DFT results

Compound, Symmetry, Theory, Result, experimental value
RbMnRhCl6, "P312, trigonal", r2SCAN+U+rVV10, magnetisation 0.23 T, -
Al(OH)2I·2H2O, "C2/c, monoclinic", r2SCAN with spin–orbit coupling, valence spin splitting 0.00 meV; valence spin splitting coefficient α 0.00 eV Å; conduction spin splitting 0.00 meV; conduction spin splitting coefficient α 0.00 eV Å, -
LaAsOSe2, P4/nmm, r2SCAN+rVV10, "electrons per atom (filled shells, La 5d) 1.3; band centre from the valence band top (filled shells, La 5d) -3.13 eV; electrons per atom (filled shells, La 4f) 0.2; band centre from the valence band top (filled shells, La 4f) -2.18 eV; electrons per atom (filled shells, As 4s) 1.9; band centre from the valence band top (filled shells, As 4s) -10.48 eV", -
Cu5Sc5O13, "P1, triclinic", r2SCAN meta-GGA, elastic constant (C44) 66.3 GPa; elastic constant (C55) 56.9 GPa; elastic constant (C66) 49.9 GPa; elastic constant (C14) 3.3 GPa; elastic constant (C15) 3.8 GPa; elastic constant (C16) -9.7 GPa, -
EuZrAs2, "R-3m, rhombohedral", r2SCAN meta-GGA, quadrupole coupling size (Zr) 8.49 MHz; highest NQR line (Zr) 2.55 MHz; field gradient Vzz (As) -1.29 ×10²¹ V/m²; field gradient's asymmetry (As) 0.00; quadrupole coupling size (As) 9.68 MHz; highest NQR line (As) 4.84 MHz, -
Cu5MgO8, "F-43m, cubic", r2SCAN meta-GGA, bulk over shear modulus 2.73; longitudinal sound speed 6.95 km/s; transverse sound speed 3.44 km/s; mean sound speed 3.87 km/s; Debye temperature 533 K; minimum lattice thermal conductivity 1.7 W/(m K), -
Pd4SnGe3, "Pm, monoclinic", r2SCAN meta-GGA, width of hyperbolic range 0.00 eV; mean interband ε2 from 800 to 2500 nm 32, -
Tl3ZnBr5, "I4/mcm, tetragonal", HSE06 hybrid DFT, theoretical least direct gap 3.69 eV; theoretical band gap with spin-orbit coupling 3.36 eV; theoretical least direct gap with spin-orbit coupling 3.36 eV, -
tetragonal lanthanum oxyfluoride, -, r2SCAN meta-GGA, formation energy -4.16 eV/atom, "LaOF (R-3m): formation enthalpy -1211 kJ/mol, or -4.184 eV/atom (powder, 298 K, oxide melt drop solution calorimetry)"
LaCrF6, "Fm-3m, cubic", r2SCAN+U, distance to the next valence band of its spin 0.00 eV, -
V4W4Mo3, "C2/m, monoclinic", r2SCAN meta-GGA, states at the Fermi level 0.52 per eV per atom, -
HoNi2Ge2, "I4/mmm, tetragonal", r2SCAN meta-GGA, states at the Fermi level per eV per atom of its element (Ho 5d) 0.66; states at the Fermi level per eV per atom of its element (Ni 3d) 0.76; states at the Fermi level per eV per atom of its element (Ge 4s) 0.038; states at the Fermi level per eV per atom of its element (Ge 4p) 0.31, -